First-principles data

## GaAl₂PAs₂ in Imm2
DFT-PBEsol results
remark: without LO-TO splitting
top zone-centre optical mode: 423 cm-1

## CdAlAsO in Pca2₁
DFT (LDA) results
m_h* (harmonic average over directions): 0.549 m0

## MgHfPd2 in Fm-3m, +3% biaxial strain in the (111) plane, other dimensions held
DFT-HSE06 results
lowest Γ-point phonon frequency excluding acoustic modes (imaginary reported as negative): 70.57 cm-1

## NbWSnP in Imm2
DFT (LDA) results
density of states N(E) averaged over approximately E_F ± 0.2 eV: 0.265 states/eV per atom
⟨v_F⟩: 4.644 10⁵ m/s

## alpha-tungsten diphosphide, -3% uniaxial strain parallel to [100]
DFT-HSE06 results
mean atomic volume: 14.2 A^3/atom
lab value: unstrained WP2 (C2/m): volume = 14.60 Å³/atom (diffraction)

## CaBiSbTiO₆ in R3
MACE-MPA-0 (machine-learned potential) results
E_form: -2.27 eV/atom

## CaMn₂Bi₂ in P3̄m1
DFT-PBEsol results
remark: not the ground state
E_form: 0.13 eV/atom

## BaMoAsO₆ in P312
DFT-HSE06 results
E_form: -2.03 eV/atom

## LiSr₂AuO₄ in P4/mmm
DFT-PBEsol results
bulk modulus K: 97 GPa

## K2AuAs in Cmcm
r2SCAN+rVV10 results
E_form: -0.60 eV/atom

## NbAl₅ in Cm
GAM results
mean atomic volume: 15.8 A^3/atom

## calcium difluoride (CaF₂) in Fm3̄m, under +2.25% shear between [110] and [001]
DFT-HSE06 results
calculated E_g^dir: 9.568 eV
total energy per atom referenced to zero strain: 0.750 meV atom⁻¹
shear stress τ: 0.725 GPa
lab value: unstrained CaF2 (Fm-3m): smallest direct gap = 12.1 eV (far-UV reflectance)